Computed values

When AcAlO3 in Pm-3m is calculated with r²SCAN, the εs is 23.1. When AlLa2O6Sc in R-3 is calculated with r²SCAN, the εs is 31.5. When Ra2SrTeO6 in Fm-3m is calculated with r²SCAN, the εs is 17.4. We ran r²SCAN on K4ZnBeO4 in I222 and found that its εs is 9.7. We ran HSE06+D3 on Na2PbHg3Cl12 in C2/m and found that its εs is 6.6. When CuNdO2 in P6_3/mmc is calculated with GGA-PBEsol, the εs is 12.2. We ran r²SCAN on M-type LuTaO4 in C2/c and found that its εs is 19.2. Experiment gives LuTaO4 (M'-type fergusonite, P2/a, P2/c) a static permittivity of 16.2 (ceramic, 300 K, infrared reflectivity fit). We ran r²SCAN on Al2GaO6Rh in R-3 and found that its εs is 11.1. We ran r²SCAN on rhombohedral perovskite AlLaO3 and found that its εs is 26.9. Measurements on AlLaO3 (R-3c) find a static permittivity of 23.4 (perovskite, at microwave frequency).